Calculated properties

rev-vdW-DF2 predicts that a 2D sheet of CdCoCl4 in C2/m, monoclinic (1 layer thick) has a cleaving energy of 0.21 J/m2.

PBE predicts that the neutral aluminum self-interstitial in ordered In0.2Al0.8P in Cm, monoclinic (30-atom supercell, elemental reference states) (remark: doubtful) has an E_form of 3.71 eV.

LDA predicts that a neutral vacancy on the nitrogen sublattice (site 3 of 8) in ordered Ge1.5Si1.5N4 in P3, trigonal (28 atoms per supercell) has a total magnetization of the cell of 1 μ_B and a maximum local spin moment of 0.099 μ_B.

GFN1-xTB (tight binding) predicts that molybdenum-site chromium (site 1 of 3) in ordered W0.25Mo0.75S0.25Se1.75 in P3m1, trigonal (1/9 substitution) (remark: doubtful: it relaxed to a cell whose proportions differ from the given one's by over 8%) has a calculated largest gap near EF of 0.307 eV and a calculated occupied-unoccupied gap of 0.307 eV.

PBEsol predicts that the (001) surface plane of Ni in Fm-3m, cubic (film thickness 13.9 Å) has a vacuum work function of 5.05 eV. Measurements on it find a work function of 5.22 eV ((001) face).

r2SCAN gives a neutral Al vacancy in NiAl2 in P-3m1 (27-atom cell) a D(E) averaged from about 0.4 eV below to about 0.4 eV above EF of 0.431 states/eV per atom.

vdW-DF-C09 predicts that the (010) surface plane of TiNbO4 in Cmmm, orthorhombic (film thickness 13.6 Å) has a surface energy per unit area of 0.94 J/m2.

PBEsol predicts that tellurium-site niobium in Li2ZrTeO6 in R3, rhombohedral (1/4 substitution) has a total magnetization of the cell of 0.999 μ_B and a maximum local spin moment of 0.163 μ_B.

AM05 gives ordered Cs0.25Rb0.75Au in P4/mmm, tetragonal a GH of 7.26 GPa, a Hill-averaged Young's modulus of 17.98 GPa, a single-crystal elastic constant C11 of 21.26 GPa and a single-crystal elastic constant C12 of 5.74 GPa.

rev-vdW-DF2 gives ZrPtSe3Te in P3m1, trigonal a D(E) averaged from about 0.4 eV below to about 0.4 eV above EF of 0.235 states/eV per atom.

optB88-vdW gives the (100) surface plane of monoclinic Ga2O3 (film thickness 17.9 Å) an EA of 5.11 eV. In the lab, the (100) surface of Ga2O3 (C2/m) shows an electron affinity of 4 eV (single crystal, (100) face, photoemission spectroscopy).

PBE predicts that a neutral vacancy on the aluminum sublattice (next to 6 Al and 6 Nb) in HfNb3Al2C2 in P3m1, trigonal (32 atoms per supercell) has a D(E) averaged from about 0.4 eV below to about 0.4 eV above EF of 0.406 states/eV per atom.